DFT results

r²SCAN predicts that KYSn2O6 (space group Amm2, No. 38) (at a pressure of 7.5 GPa) has a volume of 12.7 Å³/atom.
PET-MAD-S 1.6 (machine-learned potential) gives Ge2WO5 (space group C2/m, No. 12) a volume of 15.2 Å³/atom.
LDA gives TaAs (tantalum arsenide) (space group I4_1md, No. 109) a volume of 16.8 Å³/atom.
PBE predicts that Ho2Mn6Fe11 (space group R-3m, No. 166) has a volume of 12.7 Å³/atom.
PBE gives Ga3SbAs2 (space group Imm2, No. 44) a volume of 26.3 Å³/atom.
PET-MAD-S 1.6 (machine-learned potential) gives ordered WGe0.25Si1.75 (space group Amm2, No. 38) (at a pressure of 4 GPa) a volume of 13.3 Å³/atom.
GFN1-xTB (tight binding) gives CuPt-ordered InP0.5As0.5 (space group R3m, No. 160) a volume of 27.2 Å³/atom.
Measurements on MnSb (P63/mmc) find a volume of 21.57 Å³/atom (diffraction). PBEsol gives MnSb (space group P63/mmc) a volume of 18.8 Å³/atom.